Calculated properties

r2SCAN+U+rVV10 run on triclinic BCuF5 in P-1 finished: formation energy = -2.56 eV/atom
r2SCAN run on hexagonal Mn5Si3, (11-22) surface finished: work function = 4.27 eV
HSE06+D3 run on orthorhombic BaBiIO2 in Cmcm finished: volume = 23.9 Å³/atom [experiment: volume 24.69 Å³/atom (diffraction)]
r2SCAN+rVV10 run on K2HfTe2Br in P-3m1 (remark: the magnetic order is undecided) finished: magnetic moment = 0.03 μB/atom
PBEsol run on trigonal CMoN2Ta2 in P3m1 finished: density = 13.11 g/cm³, energy above competing phases = 62 meV/atom, states at Fermi level = 0.18 per eV per atom
r2SCAN run on rhombohedral GeScTeZr in R3m, (10-17) surface finished: surface energy = 0.87 J/m2
r2SCAN run on Si2O3 in R-3c, (01-15) surface finished: work function = 4.75 eV
HSE06 run on orthorhombic ordered Hg0.25Cd0.75Se in Pmn2_1 finished: calculated band gap = 1.14 eV
r2SCAN run on MgAlSiBAs4 in I-4 finished: bulk modulus = 82 GPa
r2SCAN run on K5O in Pmmn, (001) surface finished: surface energy = 0.10 J/m2
PBEsol run on Rh4PbBi3 in P-6m2 finished: calculated band gap = 0.00 eV
r2SCAN run on Sc3VO in P4/mmm finished: volume = 17.6 Å³/atom
r2SCAN+U, at 300 K with vibrations run on 2H delafossite CrCuO2 finished: volume at 300 K with vibrations by r2SCAN+U = 11.03 Å³ per atom [experiment: volume 10.92 Å³/atom (diffraction)]
r2SCAN run on Be2(BO3)F in R32 (remark: without LO-TO splitting) finished: highest zone-center phonon = 1312 cm-1
the bands' velocities (r2SCAN, with PBEsol's spin-orbit correction) run on Ti2ReSi6 in C222, spin-orbit: if heavy finished: plasma energy in r2SCAN = 3.16 eV
r2SCAN run on SnMoO4 in P21/c finished: volume = 11.6 Å³/atom
HSE06 run on tetragonal InIrS3 in I4_1/amd finished: calculated band gap = 1.66 eV
r2SCAN run on orthorhombic Cu3S2Se2Ta in Cmm2 finished: bulk modulus = 41 GPa
r2SCAN, Reuss's bound at 300 K run on orthorhombic B2C14Ca in Fmm2 finished: Reuss bulk modulus at 300 K by r2SCAN = 32.9 GPa
r2SCAN, from the optical spectrum run on DyHf3Ir2 in Pmc21 finished: plasma energy of the free electrons = 2.54 eV
r2SCAN+rVV10 run on hexagonal BiTe2Tl in P6_3/mmc (remark: without LO-TO splitting) finished: highest zone-center phonon = 138 cm-1
r2SCAN+U run on monoclinic Cu2O11Ta4 in C2/c finished: lattice thermal conductivity along a at 300 K by the Boltzmann equation in r2SCAN+U = 1.23 W/(m K), lattice thermal conductivity along b at 300 K by the Boltzmann equation in r2SCAN+U = 1.28 W/(m K), lattice thermal conductivity along c at 300 K by the Boltzmann equation in r2SCAN+U = 1.97 W/(m K), lattice thermal conductivity in its best direction at 300 K by the Boltzmann equation in r2SCAN+U = 2.02 W/(m K), free path beyond which half of the heat is carried at 300 K by the Boltzmann equation in r2SCAN+U = 2.2 nm, mean lattice thermal conductivity with one isotope of each element at 300 K by the Boltzmann equation in r2SCAN+U = 1.51 W/(m K)
r2SCAN+U run on RbCuO in Cmcm finished: volume = 23.4 Å³/atom [experiment: RbCuO (I4/m): volume 22.12 Å³/atom (diffraction)]
r2SCAN+U run on rhombohedral MnO3Ti in R3c, (10-14) surface (remark: may be polar) finished: surface energy = 1.73 J/m2